Task: estimate the DFT (r2SCAN) result for sylvanite AgAuTe4 (remark: without LO-TO splitting).
Answer: highest-frequency Γ mode without LO–TO splitting 170 cm-1
When it is measured, the highest zone-centre phonon is 158 cm⁻¹ (300 K, polarized Raman).